DFT results

crystal  symmetry  case  method  driving force to decompose in water at pH 7 and 0 V [eV per atom]  share of its atoms other than O and H that dissolve or leave as gas at pH 7 and 0 V [%]  volume of the solids with oxygen that it turns into at pH 7 and 0 V, over its own
tetragonal Sc2MgZrAs4  I4/mmm  pH: 7  a Pourbaix diagram (r2SCAN, with tabulated energies of ions and oxides)  1.53  12  0.6
monoclinic Sc2Rh3Si5  C2/c  pH: 7  a Pourbaix diagram (r2SCAN, with tabulated energies of ions and oxides)  2.29  30  0.8